Computed values

Q: What does DFT-r2SCAN give for interstitial O in Sn₂Ba₅O₉ (C2)?
A: The binding energy of one added O atom is 0.71 eV, the volume that one added O atom takes up is 5.7 Å³ and the change of the cell's net moment with one O atom added is 0.00 μB.

Q: What does DFT-r2SCAN give for Y4N2Te3 (P21/c)?
A: The volume is 26.2 Å³/atom.

Q: What does r2SCAN+rVV10 give for Ag4HgGe2S7 (Cc)?
A: The bulk modulus is 54 GPa.

Task: estimate the G0W0 with spin-orbit coupling result for Sn₃CdAg₂Se₂S₆ (R3̄m).
Answer: theoretical band gap 1.25 eV

Q: What does r2SCAN+D4 give for Mo₄Bi₃Sb₃Te₈ (P3) (remark: without spin-orbit coupling)?
A: The theoretical band gap is 0.47 eV.

Q: What does DFT-r2SCAN give for Nb₈Al₇MnO₃₁F (Pm)?
A: The theoretical band gap is 1.41 eV.

Q: What does DFT-r2SCAN give for SnFeTi (F4̄3m) (remark: the magnetic order is undecided)?
A: The largest atomic moment is 2.44 μB, the magnetisation is 0.32 T, the size of the spin polarisation at Fermi level is 13 % and the lead of parallel spins over the best other order is 5 meV per magnetic atom.

Q: What does DFT-r2SCAN give for Ga₄Rh₈Sc₃Ca (Pm3̄m)?
A: The density is 8.79 g/cm³, the energy above competing phases is 40 meV/atom, the cohesive energy is 5.22 eV/atom and the states at Fermi level is 0.20 per eV per atom.

Q: What does DFT-r2SCAN give for Cu₂BaSi₂ (I4/mmm)?
A: The density is 5.65 g/cm³, the energy above competing phases is 94 meV/atom, the cohesive energy is 4.09 eV/atom and the states at Fermi level is 0.39 per eV per atom.

Task: estimate the DFT-r2SCAN result for AuHf₂ (P6₃/mmc).
Answer: volume 20.9 Å³/atom
As measured, AuHf2 (I4/mmm) has a volume of 20.19 Å³/atom (diffraction).

Q: What does RPBE give for the (111) surface of Rh3Bi14 (Fddd)?
A: The adsorption energy of C by RPBE is 3.31 eV.

Task: estimate the a fit to the RPA's screening (on r2SCAN's bands) result for Pb₄Ca₂SrS₇ (C2/m).
Answer: inverse range of the screening 1.22 Å⁻¹

Q: What does G0W0@r2SCAN (with r2SCAN's spin-orbit coupling added) give for AcLi₆Sb₃ (R3̄m)?
A: The theoretical least direct gap by G0W0 with spin-orbit coupling is 1.36 eV and the theoretical excess of the least direct gap over the band gap by G0W0 with spin-orbit coupling is 0.56 eV.

Task: estimate the DFT-HSE06 result for Zn2Ta2NF11 (P4/mmm).
Answer: formation energy -2.83 eV/atom

Q: What does DFT-r2SCAN give for strontium yttrium niobate (P2₁/c)?
A: The bulk modulus is 147 GPa.

Task: estimate the r2SCAN+rVV10 result for Al₅BeIr₈K₂Ge₂ (I4/mmm).
Answer: shear modulus 43 GPa and Young's modulus 102 GPa

Task: estimate the r2SCAN+rVV10 result for SbTeSe (C2/m).
Answer: volume 30.7 Å³/atom

Q: What does DFT-r2SCAN give for yttrium oxycarbonate(111̄) (C2/c)?
A: The surface energy is 1.16 J/m2.

Task: estimate the DFT-r2SCAN result for GaZrFe₂ (Fm3̄m) (remark: the magnetic order is undecided).
Answer: largest atomic moment 2.79 μB, magnetisation 0.92 T, size of the spin polarisation at Fermi level 44 % and lead of parallel spins over the best other order 1 meV per magnetic atom

Task: estimate the r2SCAN+rVV10 result for Mo₃NaSe₃ (P6₃/m).
Answer: density 6.28 g/cm³, energy above competing phases -28 meV/atom and cohesive energy 4.61 eV/atom

Task: estimate the DFT-HSE06 result for WMoO6 (R3).
Answer: theoretical band gap 3.56 eV

Task: estimate the DFT-r2SCAN result for rubidium tetraiodozincate (P2₁/m).
Answer: volume 44.7 Å³/atom

Q: What does DFT-r2SCAN give for In₅Zn₃Sr₂ (Ibam)?
A: The magnetic moment is 0.00 μB/atom.

Q: What does DFT-r2SCAN give for V5WO12 (Cmmm) (remark: the magnetic order is undecided)?
A: The largest atomic moment is 1.25 μB, the magnetisation is 0.45 T, the size of the spin polarisation at Fermi level is 100 % and the lead of parallel spins over the best other order is 4 meV per magnetic atom.

Q: What does r2SCAN+U+rVV10 give for Cs₂Li₂Ni₃Mn₂O₁₄As₂ (P1̄)?
A: The formation energy is -1.76 eV/atom.

Task: estimate the DFT-HSE06 result for LuTeBr (Pmmn).
Answer: volume 37.0 Å³/atom

Q: What does DFT-r2SCAN give for Ta₂Hf₄CsN₉ (P1̄)?
A: The magnetic moment is 0.00 μB/atom.

Q: What does DFT-r2SCAN give for In₂PtY (Cmcm)?
A: The shear modulus is 44 GPa and the Young's modulus is 114 GPa.

Q: What does DFT-r2SCAN give for LaNdS2 (R-3m) (no spin)?
A: The formation energy is -2.37 eV/atom.

Q: What does DFT-r2SCAN give for Nb₃LuO₆ (P6₃22)?
A: The bulk modulus is 172 GPa.

Task: estimate the optB86b-vdW result for GaAlTe2 (Cm).
Answer: density 4.72 g/cm³ and energy above competing phases -2 meV/atom

Task: estimate the DFT-r2SCAN result for divanadium phosphide(112) (Pnma).
Answer: surface energy 1.99 J/m2